CdP2 (Pna21); HSE06 with spin-orbit coupling; CB-edge spin splitting Δc from HSE06 12 meV; bandgap calculated using HSE06 with SOC 2.11 eV; HSE06 spin-splitting energy ΔE at the VBM 0.000 meV; difference between the minimum direct gap and the fundamental gap (HSE06+SOC) 0.46 eV; ΔE_valley (VBM, HSE06) 0.000 meV [observed: CdP2 (P43212): band gap = 2.06 eV (single crystal, 300 K)]
Br4SeW (P2_1, #4); HSE06 with spin-orbit coupling; CB-edge spin splitting Δc from HSE06 35 meV; bandgap calculated using HSE06 with SOC 1.89 eV; HSE06 spin-splitting energy ΔE at the VBM 153 meV; difference between the minimum direct gap and the fundamental gap (HSE06+SOC) 0.08 eV; ΔE_valley (VBM, HSE06) 153 meV
RbSbTeZn2 (I4mm, #107); HSE06 with spin-orbit coupling; CB-edge spin splitting Δc from HSE06 0.000 meV; bandgap calculated using HSE06 with SOC 0.62 eV; HSE06 spin-splitting energy ΔE at the VBM 0.000 meV; Rashba parameter at the conduction band minimum (HSE06) 0.03 eV Å; VBM Rashba splitting coefficient calculated with HSE06 0.07 eV Å; difference between the minimum direct gap and the fundamental gap (HSE06+SOC) 0.02 eV
wurtz-stannite AgCd2GaSe4; HSE06 with spin-orbit coupling; CB-edge spin splitting Δc from HSE06 0.000 meV; Rashba parameter at the conduction band minimum (HSE06) 0.05 eV Å; HSE06 single-axis weight of the spin polarisation at the bottom of the conduction band 69 %; HSE06-calculated overall uniaxial share of spin polarisation at the conduction band edge 69 %; ΔE_valley (VBM, HSE06) 0.000 meV; difference between the minimum direct gap and the fundamental gap (HSE06+SOC) 0.00 eV
NaLa(SO4)2·H2O (P3_121, #152); HSE06 with spin-orbit coupling; CB-edge spin splitting Δc from HSE06 0.000 meV; bandgap calculated using HSE06 with SOC 7.74 eV; HSE06 spin-splitting energy ΔE at the VBM 4 meV; Rashba parameter at the conduction band minimum (HSE06) 0.00 eV Å; HSE06 k-linear spin-splitting coefficient at the VBM 0.04 eV Å; difference between the minimum direct gap and the fundamental gap (HSE06+SOC) 0.00 eV
lithium nitride (Li3N) (P6/mmm, #191); HSE06 with spin-orbit coupling; CB-edge spin splitting Δc from HSE06 0.000 meV; bandgap calculated using HSE06 with SOC 2.04 eV; HSE06 spin-splitting energy ΔE at the VBM 0.000 meV; Rashba parameter at the conduction band minimum (HSE06) 0.00 eV Å; VBM Rashba splitting coefficient calculated with HSE06 0.00 eV Å; difference between the minimum direct gap and the fundamental gap (HSE06+SOC) 0.23 eV [observed: band gap = 2.2 eV (300 K)]
rubidium zinc arsenide (RbZn4As3) (P4/mmm, #123); HSE06 with spin-orbit coupling; CB-edge spin splitting Δc from HSE06 0.000 meV; bandgap calculated using HSE06 with SOC 0.54 eV; HSE06 spin-splitting energy ΔE at the VBM 0.000 meV; HSE06 valence-band split-off energy 0.316 eV; Rashba parameter at the conduction band minimum (HSE06) 0.00 eV Å; VBM Rashba splitting coefficient calculated with HSE06 0.00 eV Å [observed: band gap = 0.58 eV (polycrystal, Arrhenius fit of intrinsic resistivity above 595 K)]